Q: What does r2SCAN+rVV10 give for MgTe (Fm-3m)?
A: The mean atomic volume is 26 Å³ per atom.
Measurements on MgTe (P63mc) find a volume of 32.42 Å³/atom (diffraction).

Q: What does HSE06 with spin-orbit coupling give for ZnAs2 (I4_122)?
A: The Eg,dir − Eg (HSE06+SOC) is 0.42 eV and the HSE06 energy gap without minus with spin-orbit interaction is 0.02 eV.